First-principles data

YScO2Se (P21/m), missing O atom (v_O), site 2e, (x, y, z) = (0.97, 0.25, 0.1), μ limit with the lowest defect E_form by r2SCAN with HSE06 band edges (remark: further charges may be stable) → formation energy at the VBM for charge state +2 -3.14 eV, formation energy at the VBM for charge state +1 -1.27 eV, formation energy at the VBM for charge state 0 0.95 eV
Gd2S3-type Y2O3(101) (Pnma), Y termination above O by r2SCAN meta-GGA → surface relaxation Δz of the outer Y atoms (relative to the slab center, outward positive) -0.25 angstrom
SbAsO3 (P21/c) by r2SCAN+rVV10 → exfoliation energy normalised by in-plane area 23.7 meV/Å^2, E_exfoliation 58 meV/atom, ionization potential of the 2D sheet 6.26 eV
Bi4SnS7 (bismuth tin sulfide) (P-3m1), (0001) face, S termination above Bi, S and Sn, from the bulk band edges by HSE06 hybrid DFT → conduction band minimum below the vacuum level 5.2 eV
LaYSe3 (Pnma), (100) surface, ending in Se over Se and La, from the bulk band edges by r2SCAN+rVV10 → conduction band minimum below the vacuum level 5.2 eV
Sb1.5Rh0.5Te3 (R-3m), random alloy by r2SCAN+rVV10 → cell volume per atom 30 Å³ per atom
BaCu2Ge2O7(100) (Pnma), O termination above BaGe2, 2 O and 4 O, from the bulk band edges by HSE06 hybrid DFT → conduction band minimum below the vacuum level 2.2 eV
CaLa2O4 (calcium lanthanum oxide) (Pnma), (100) face, a half layer of Ca termination above O by r2SCAN meta-GGA → E_surf 0.9 J/m²
α-SnO (P4/nmm), Li on Sn's site by r2SCAN+rVV10 with HSE06 band edges → (0/-) defect level above the top of the valence band 0.11 eV, (0/-) defect level below the bottom of the conduction band 0.16 eV
cubic perovskite SrSnO3(110), a half layer of O termination above SrSnO, from the bulk band edges by HSE06 hybrid DFT → VBM depth below vacuum 7.3 eV; vs measured: SrSnO3 (Pnma): ionisation energy = 7.923 eV (film, 11 nm, in situ UPS)
Zn4B6O13 (I-43m), Be on the B site (Be_B) by r2SCAN with HSE06 band edges (remark: further charges may be stable) → N_unpaired (q = 0) 1, N_unpaired (q = -1) 0.00
RbGaCr2O8 (rubidium gallium chromium oxide) (C2/m), H at an interstitial site (H_i) by r2SCAN with HSE06 band edges → zero-phonon line for hole capture in charge state 0 2.24 eV, lattice reorganization energy λ (h⁺ capture, initial q = 0) 0.93 eV, PL band maximum ħω_max for radiative capture of a VBM hole in charge state 0 1.32 eV, emission FWHM at 300 K for hole capture in charge state 0 0.70 eV
Li2CN2 (I4/mmm), N self-interstitial (N_i) by r2SCAN with HSE06 band edges → (+/0) defect level above the top of the valence band 2.61 eV, (+/0) defect level below the bottom of the conduction band 2.28 eV, (0/-) defect level above the top of the valence band 3.47 eV, (0/-) defect level below the bottom of the conduction band 1.42 eV, (-/2-) defect level above the top of the valence band 4.00 eV, (-/2-) defect level below the bottom of the conduction band 0.89 eV
SrMg4Ge2 (P42/mnm), (100) surface, ending in Mg over Mg and Ge by r2SCAN meta-GGA → workfunction 3.5 eV
BaLa4Cu4FeO13(100) (P4/m), a half layer of Ba termination above CuO by r2SCAN meta-GGA → workfunction 3.7 eV
C22H8F8 (P-1), missing F atom (v_F), Wyckoff position 2i (0.49, 0.99, 0.35) by DD-RSH-CAM → (0/-) defect level above the top of the valence band 2.68 eV, (0/-) defect level below the bottom of the conduction band 2.20 eV